DFT results

Calculations on LiRa2ReO6 [Fm-3m] with PBEsol yield a formation energy from the elements of -2.37 eV per atom.
Calculations on FeB-type ZrGe with PBEsol yield a formation energy from the elements of -0.91 eV per atom.
Calculations on MgIr2Al2 [Pmmn] with MS1 (remark: doubtful: it includes the strain energy of another functional's geometry) yield a formation energy from the elements of -0.60 eV per atom.
Calculations on Au2AlGaSSe3 [P1] with rSCAN (remark: doubtful: it includes the strain energy of another functional's geometry) yield a formation energy from the elements of -0.57 eV per atom.
With OFR2, we obtain for GaCu2Ag [P4/mmm] a formation energy from the elements of 0.01 eV per atom.
Calculations on TiVO4 [Pmn21] with TM (remark: doubtful: it includes the strain energy of another functional's geometry) yield a formation energy from the elements of -2.71 eV per atom.
With r2SCAN, we obtain for Ca2In6Cd [P-3m1] a formation energy from the elements of -0.35 eV per atom.
With r2SCAN, we obtain for Ga3O [P6322] a formation energy from the elements of -0.28 eV per atom.
Calculations on SiSb4Se7 [P-3m1] with r2SCAN+rVV10 yield a formation energy from the elements of -0.21 eV per atom.
Calculations on Pt3Al [Cmmm] with PBEsol yield a formation energy from the elements of -0.60 eV per atom. Measurements on Pt3Al (P4/mbm) find a formation enthalpy of -280 kJ/mol (quoted from the de Boer 1988 and Pretorius 1991 compilations).
Calculations on Al8P5As3 [Pm] with MACE-MPA-0 (machine-learned potential) yield a formation energy from the elements of -0.57 eV per atom.
Calculations on NaScS2 [P63/mmc] with SevenNet-l3i5 (machine-learned potential) yield a formation energy from the elements of -1.74 eV per atom.